Calculated properties

* MgZnHg2Te4 (I-42m): r²SCAN cell volume per atom 33.2 Å^3/atom
* Mg3FeO4 (Cmmm): PET-OMat-S (machine-learned potential) (remark: not the ground state) cell volume per atom 9.9 Å^3/atom
* C8H20Cu2I2N4S4 (P-1), at a pressure of 2 GPa: r2SCAN+D3(BJ) cell volume per atom 10.8 Å^3/atom [experiment: C8H20Cu2I2N4S4 (P-1) at ambient pressure: volume = 12.75 Å³/atom (296 K, diffraction)]
* Mg4PdAu2 (R-3m): BEEF-vdW cell volume per atom 19.6 Å^3/atom
* Ge (P43212): vdW-DF-cx cell volume per atom 21.4 Å^3/atom [experiment: volume = 20.45 Å³/atom (diffraction)]
* Hg4Zn2Se5Te (P3m1): PET-OMat-S (machine-learned potential) cell volume per atom 29.4 Å^3/atom
* CsLaCdTe3 (Cmcm): PET-MAD-S 1.6+D3(BJ) (machine-learned potential) cell volume per atom 39.1 Å^3/atom [experiment: volume = 39.28 Å³/atom (293 K, diffraction)]
* ZnBiAsO5 (P-1): SevenNet-l3i5 (machine-learned potential) cell volume per atom 14.2 Å^3/atom
* GaB5P6 (P3m1): r²SCAN cell volume per atom 12.9 Å^3/atom
* PbTiO3 (Amm2): MS2 cell volume per atom 12.3 Å^3/atom [experiment: PbTiO3 (P4mm): volume = 12.68 Å³/atom (298 K, diffraction)]
* VSi2 (Pnma): LDA cell volume per atom 13.0 Å^3/atom [experiment: VSi2 (P6422): volume = 12.82 Å³/atom (diffraction)]
* TiCuPtAl (F-43m): HSE06 cell volume per atom 14.3 Å^3/atom
* SrNi2GaAl (I-4m2): MACE-MPA-0 (machine-learned potential) cell volume per atom 18.2 Å^3/atom
* ScBi3Ti2O9 (C2/m): MACE-MPA-0 (machine-learned potential) cell volume per atom 13.7 Å^3/atom
* Cu2AlGaO4 (R-3m): MACE-MPA-0+D3(BJ) (machine-learned potential) cell volume per atom 10.6 Å^3/atom
* Pb4GeS5 (I4): PET-OMAD-S (machine-learned potential) cell volume per atom 24.7 Å^3/atom